[vdW-DF-cx] Cs2ZnGe3S8 (P2_1/c) (remark: it relaxed far from the starting structure): lattice constant a = 7.243 Å, unit-cell parameter b = 16.940 Å, unit cell dimension c = 14.933 Å, ∠(a, c) = 124.66 °
[revPBE+D3] α-LiAlSi2O6: lattice constant a = 9.515 Å, unit-cell parameter b = 8.380 Å, unit cell dimension c = 5.234 Å, ∠(a, c) = 110.25 °; vs expt.: a = 5.22, b = 8.395, c = 9.099 Å (monoclinic pyroxene (alpha-spodumene), single crystal, 294 K, I2/a setting, single-crystal X-ray diffraction, on the paper's own axes)
[PBEsol, Reuss's bound at 300 K, on the crystal relaxed again in that] orthorhombic osmium diboride: bulk elastic modulus = 314 GPa; vs expt.: bulk modulus = 365 GPa (X-ray diffraction under pressure)
[SCAN] farringtonite trimagnesium phosphate: V/N = 12.0 Å3/atom; vs expt.: volume = 12.24 Å³/atom (296 K, diffraction)
[r2SCAN+rVV10] β-Ti3Au: V/N = 16.3 Å3/atom; vs expt.: volume = 16.54 Å³/atom (diffraction)
[HSE06 hybrid DFT] CrB-type ScSi (Cmcm): lattice constant a = 3.988 Å, unit-cell parameter b = 9.878 Å, unit cell dimension c = 3.651 Å; vs expt.: a = 3.988, b = 9.882, c = 3.659 Å (powder, experimental cell quoted from ICSD 42946, on the paper's own axes)
[rVV10] cadmium indium sulfide (Fd-3m): lattice constant a = 11.054 Å; vs expt.: a = 10.797 Å (spinel)
[r2SCAN0] Cs3Bi2I6Cl3 (P-3m1), on the r2SCAN+rVV10 structure: theoretical smallest direct gap = 3.51 eV; vs expt.: band gap = 2.07 eV
[rev-vdW-DF2] tellurium tetrachloride (C2/c): E_form = -0.76 eV atom⁻¹; vs expt.: formation enthalpy = -77.2 kcal/mol (298 K)
[optB86b-vdW] γ-germanium(IV) nitride: bulk elastic modulus = 222 GPa; vs expt.: bulk modulus = 322 GPa (laser ultrasonics)
[HSEsol] Sr5Nb4O15 (P-3c1): V/N = 12.9 Å3/atom; vs expt.: volume = 13.30 Å³/atom (293 K, diffraction)
[r2SCAN+D3] rhombohedral Sb2Te3 (R-3m): V/N = 32.8 Å3/atom; vs expt.: volume = 31.97 Å³/atom (302 K, diffraction)
[r2SCANh] tetragonal CsAuCl3 perovskite (I4/mmm), using the r2SCAN-rVV10 relaxed structure: theoretical E_g = 0.94 eV
[B3LYP] β-iron disilicide: E_form = 0.06 eV atom⁻¹; vs expt.: formation enthalpy = -18.6 kcal/mol (298 K)
[r2SCAN+rVV10 with independent particles and G0W0's gap, at 589 nm] beta-gallium(II) sulfide, using the r2SCAN-rVV10 relaxed structure: optical refractive index = 2.54, optical anisotropy Δn = 0.0343; vs expt.: refractive index = 2.715 (at 633 nm)
[BEEF-vdW, with its ensemble's spread] tarapacaite (potassium chromate(VI)): E_form = -2.10 eV atom⁻¹; vs expt.: formation enthalpy = -1403.7 kJ/mol (298 K)
[PBE0] rock-salt RbI (Fm-3m) (remark: without LO-TO splitting): highest Γ-point phonon frequency = 68 cm-1; vs expt.: RbI (Fm-3m): highest zone-centre phonon = 76 cm⁻¹ (film, far-infrared transmission)
[AM05] o-Ni4B3: V/N = 8.1 Å3/atom; vs expt.: volume = 8.36 Å³/atom (diffraction)
[r2SCAN+rVV10] orthorhombic cesium lead tribromide (Pnma): orientation-averaged shear modulus G = 7.11 GPa, isotropic Young's modulus = 19.0 GPa, polycrystalline Poisson's ratio ν = 0.336, C11 = 31.9 GPa, C12 = 13.8 GPa, C13 = 18.7 GPa; vs expt.: Young's modulus = 15.8 GPa
[DFT-LDA] CsCu2I3 (Cmcm): E_form = -0.61 eV atom⁻¹
[OFR2] Na2CdSnS4 (C2): E_form = -0.84 eV atom⁻¹
[AM05] Bi2ZnB2O7 (Pba2): C33 = 167 GPa, C44 = 53.7 GPa, C66 = 46.1 GPa
[BLYP] Ba2GdNbO6 (I4/m): spin moment of gadolinium = 6.78 Bohr magnetons
[r2SCAN meta-GGA] merenskyite (palladium ditelluride): E_form = -0.31 eV atom⁻¹; vs expt.: formation enthalpy = -0.2617 eV/atom (298.15 K, solution calorimetry)
[PBE+D3] o-silicon phosphide: V/N = 19.6 Å3/atom; vs expt.: volume = 20.64 Å³/atom (293 K, diffraction)
[r2SCAN+D4] CsGdCdSe3 (Cmcm): spin moment of gadolinium = 6.99 Bohr magnetons
[BEEF-vdW, with its ensemble's spread] LuCo3 (R-3m): E_form = -0.20 eV atom⁻¹
[r2SCAN+D3, with HSE06's ε∞] CaCuP2O7 (P2_1/c): static dielectric constant ε_0 = 7.5; vs expt.: static permittivity = 7.33 (ceramic, at microwave frequency)
[r2SCAN+rVV10] rhombohedral antimony (R-3m): cohesive energy = 2.80 eV atom⁻¹; vs expt.: cohesive energy = 262.3 kJ/mol, or 2.719 eV per atom (enthalpy of atomization at 298 K)
[MS2] D022 TaPd3: V/N = 14.9 Å3/atom; vs expt.: volume = 15.01 Å³/atom (diffraction)
[vdW-DF2] diopside (CaMgSi2O6) (C2/c): theoretical E_g = 4.93 eV
[PBE+D3] chalcopyrite silver aluminium telluride: theoretical smallest direct gap = 1.22 eV; vs expt.: band gap = 2.27 eV (300 K, room-temperature measurement quoted from Tell et al.)